Simulation summary

In experiments on Mg0.5Zn0.5O (alloy), the band gap is 4.5 eV (film).
Q: What does PBEsol give for a neutral O vacancy (site 2 of 2) in MgZnO2 in Pmc21 (32-atom cell)?
A: The theoretical max. energy gap near E_F is 2.168 eV and the theoretical energy gap between occupied and unoccupied states is 2.168 eV.

Task: estimate the SOGGA11 result for a neutral vacancy on the nickel sublattice (V_Ni) (4-fold site) in nickel metasilicate in C2/c (cell size N_atoms = 40) (remark: doubtful).
Answer: theoretical max. energy gap near E_F 0.701 eV

In experiments on PbO2 (β, P42/mnm), the optical gap is 1.7 eV.
Task: estimate the HSE06 result for alpha-lead dioxide in Pbcn.
Answer: theoretical max. energy gap near E_F 0.221 eV and theoretical energy gap between occupied and unoccupied states 0.221 eV

Q: What does PBEsol give for a neutral vacancy on the tellurium sublattice (V_Te) (site 4 of 7) in CdZn₆Te₇ in R3m (cell size N_atoms = 42)?
A: The theoretical max. energy gap near E_F is 0.979 eV and the theoretical energy gap between occupied and unoccupied states is 0.979 eV.

Q: What does HSE06 give for silver-site niobium (Nb_Ag) in stannite-type silver zinc tin sulfide (1/10 substitution)?
A: The theoretical max. energy gap near E_F is 0.834 eV and the theoretical energy gap between occupied and unoccupied states is 0.000 eV.

Task: estimate the HSE06 result for ScAu₃O₆ in P1̄.
Answer: theoretical max. energy gap near E_F 2.518 eV and theoretical energy gap between occupied and unoccupied states 2.518 eV

Task: estimate the r2SCAN result for a neutral vacancy on the aluminum sublattice (V_Al) (site 1 of 3) in ordered In₀.₂₅Al₀.₇₅As in P4̄m2 (cell size N_atoms = 32).
Answer: theoretical max. energy gap near E_F 0.283 eV and theoretical energy gap between occupied and unoccupied states 0.000 eV

Experimentally, undoped AgAlO2 (Pna21) has a band gap of 2.8 eV (powder).
Q: What does AM05 give for silver-site copper (Cu_Ag) in orthorhombic silver aluminate (1/8 substitution) (remark: doubtful)?
A: The theoretical max. energy gap near E_F is 0.479 eV.

Q: What does PBEsol give for a neutral vacancy on the strontium sublattice (v_Sr) in SrAlVO₅ in C2/c (cell size N_atoms = 32)?
A: The theoretical max. energy gap near E_F is 2.521 eV and the theoretical energy gap between occupied and unoccupied states is 0.000 eV.

Q: What does HISS give for a neutral vacancy on the scandium sublattice (V_Sc) (site 2 of 3) in Sc₅InN₆ in Pmmm (cell size N_atoms = 48) (remark: doubtful: the moment doesn't fit the electron count, so bands are partly filled on this k-mesh)?
A: The theoretical max. energy gap near E_F is 0.923 eV, the theoretical energy gap between occupied and unoccupied states is 0.000 eV, the total spin moment per cell is 1.5 μB and the maximum site-projected spin moment is 0.577 μB.

Q: What does DD-r2SCANH give for neutral lithium on the sodium site (Li_Na) in K₂NaLiTe₂ in P4̄m2 (cell size N_atoms = 48)?
A: The theoretical max. energy gap near E_F is 4.035 eV and the theoretical energy gap between occupied and unoccupied states is 4.035 eV.

Task: estimate the r2SCAN result for V substituting for Se in AgGaSe2O8 in C2/m (1 in 8).
Answer: theoretical max. energy gap near E_F 1.836 eV and theoretical energy gap between occupied and unoccupied states 0.000 eV